Simulation summary

With r²SCAN, we obtain for L21 SnNi<sub>2</sub>Mg an incompressibility of 129 GPa. With r²SCAN, we obtain for RhGa<sub>2</sub>ScO<sub>6</sub> (R-3m) an incompressibility of 215 GPa. With r²SCAN, we obtain for V<sub>2</sub>ZrCrO<sub>6</sub> (Ibca) an incompressibility of 192 GPa. With r2SCAN+rVV10, we obtain for AlTlMgGeAs<sub>4</sub> (I-4) an incompressibility of 62 GPa. Calculations on Ni<sub>8</sub>CaF<sub>24</sub> (R32) with r²SCAN yield an incompressibility of 56 GPa. With r²SCAN, we obtain for HfB2O5 (Pbcn) an incompressibility of 83 GPa. When HfB2O5 (P21/c) is measured, the bulk modulus is 223 GPa (single crystal, synchrotron single-crystal X-ray diffraction in a diamond anvil cell). With r²SCAN, we obtain for ScFeI (F-43m) (nonmagnetic calculation) an incompressibility of 116 GPa. With r²SCAN, we obtain for HgBa<sub>2</sub>F<sub>6</sub> (P2<sub>1</sub>/c) an incompressibility of 57 GPa. Calculations on GeAsH (P3m1) with r2SCAN+rVV10 yield an incompressibility of 26 GPa. Calculations on Mg<sub>2</sub>B<sub>2</sub>O (R-3m) with r²SCAN yield an incompressibility of 155 GPa. With r²SCAN, we obtain for YMoN3 (C2/c) an incompressibility of 60 GPa. With r²SCAN, we obtain for TaMoCN (Pmm2) an incompressibility of 357 GPa.